DFT results

Calculations on HgZnSTe [P3m1] (+1.5% biaxial strain in the (0001) plane) with PET-OMat-S (machine-learned potential) yield a strain energy of 3.466 meV per atom and an average in-plane normal stress (+ tensile, − compressive) of 1.252 GPa.

Calculations on SnGe7Si4 [P3m1] (+1% biaxial strain in the (0001) plane) with GGA-PBEsol yield a volume per atom of 23 Å³ per atom.

With GGA-PBEsol, we obtain for ordered Ge0.2Si0.8 [R3m] (+0.75% biaxial strain in the (0001) plane) a hole effective mass (harmonic mean over directions) of 0.206 m₀, a strain energy of 1.402 meV per atom and an average in-plane normal stress (+ tensile, − compressive) of 1.510 GPa.

With PET-OMat-S (machine-learned potential), we obtain for CoGe [F-43m] a volume per atom of 18 Å³ per atom.

Calculations on Sn2ZrTiO6 [Fm-3m] with PBE+U yield a hole effective mass (harmonic mean over directions) of 0.395 m₀.

With GGA-PBE, we obtain for CdSiO3 [C2/m] a calculated E_gap of 1.6 eV. When CdSiO3 (P21/c) is measured, the band gap is 5.1 eV (powder, 10 K, synchrotron UV-VUV luminescence excitation edge).

Calculations on InGaO3 [Cm] (+3% biaxial strain in the (100) plane) with GGA-PBE yield a longest Ga–neighbour distance in the first coordination sphere of 2.188 Å and a lattice strain Δd/d0 of the (100) planes of -4.375 %.

Calculations on HfTlAlAs2 [P-4m2] with GGA-PBE yield a calculated E_gap of 0.0 eV.

Calculations on AcCl3 [P63/m] with r²SCAN yield a crystallographic density Dx of 4.709 g/cm3, a nearest-neighbor distance averaged over all atoms of 3.040 Å, a unit cell dimension a of 7.710 Å, a c-axis lattice parameter of 4.567 Å and a mean bond length between the Cl site and its 3 nearest neighbours of 3.049 Å. As measured, it has a density of 4.81 g/cm³ (printed as specific gravity) and a = 7.64, c = 4.56 Å (hexagonal).

Calculations on MgZnO2 [P3m1] (-1% biaxial strain in the (0001) plane) with PET-MAD-S 1.6 (machine-learned potential) yield a strain energy of 1.568 meV per atom and an average in-plane normal stress (+ tensile, − compressive) of -2.168 GPa.

With LDA, we obtain for SrRuO3 [I4/mcm] (+3% uniaxial strain along [110]) a net magnetic moment μ of 0.3 μB per atom. Measurements on unstrained SrRuO3 (orthorhombic) find a saturation moment per atom of 0.28 μB (low temperature).

With HSE, we obtain for CaFeSi2O6 [C2/c] (no spin) a calculated E_gap of 4.4 eV.